{"compound": "TaN", "space_group": "P-62m", "method": "DFT-r2SCAN", "remark": "without LO-TO splitting", "highest zone-center phonon frequency [cm⁻¹]": 697}
{"compound": "VSn2", "space_group": "Fddd", "method": "DFT-r2SCAN", "remark": "without LO-TO splitting", "highest zone-center phonon frequency [cm⁻¹]": 270}
{"compound": "cadmium ferrite (CdFe2O4)", "method": "r²SCAN+U", "remark": "without LO-TO splitting", "highest zone-center phonon frequency [cm⁻¹]": 664, "measured": "highest zone-centre phonon = 644 cm⁻¹ (powder, Raman)"}
{"compound": "cotunnite-type SnCl2", "space_group": "Pnma", "method": "r²SCAN+rVV10", "remark": "without LO-TO splitting", "highest zone-center phonon frequency [cm⁻¹]": 254}
{"compound": "Cr5Ga2Ti", "space_group": "#115", "method": "DFT-r2SCAN", "remark": "without LO-TO splitting", "highest zone-center phonon frequency [cm⁻¹]": 293}
{"compound": "Sr2SiO4", "space_group": "P21/m", "method": "DFT-r2SCAN", "remark": "has imaginary modes; without LO-TO splitting", "highest zone-center phonon frequency [cm⁻¹]": 969}
{"compound": "AlBBaF2O3", "space_group": "#190", "method": "DFT-r2SCAN", "remark": "without LO-TO splitting", "highest zone-center phonon frequency [cm⁻¹]": 1289}
{"compound": "O4PrSb", "space_group": "#14", "method": "DFT-r2SCAN", "remark": "without LO-TO splitting", "highest zone-center phonon frequency [cm⁻¹]": 756}
{"compound": "double perovskite MnNiO6Tb2", "method": "r²SCAN+U", "remark": "without LO-TO splitting", "highest zone-center phonon frequency [cm⁻¹]": 649, "measured": "highest zone-centre phonon = 645 cm⁻¹ (polycrystal, Raman scattering)"}
{"compound": "4H-SrMnO3", "space_group": "P63/mmc", "method": "r²SCAN+U", "remark": "has imaginary modes; without LO-TO splitting", "highest zone-center phonon frequency [cm⁻¹]": 829, "measured": "SrMnO3 (Pm-3m): highest zone-centre phonon = 508 cm⁻¹ (polycrystal, 95.8% dense, 80 K, Raman)"}
{"compound": "tetragonal MgMoO6Sr2", "method": "DFT-r2SCAN", "remark": "without LO-TO splitting", "highest zone-center phonon frequency [cm⁻¹]": 823}
{"compound": "NiAs-type PtSn", "space_group": "P63/mmc", "method": "DFT-r2SCAN", "remark": "without LO-TO splitting", "highest zone-center phonon frequency [cm⁻¹]": 188}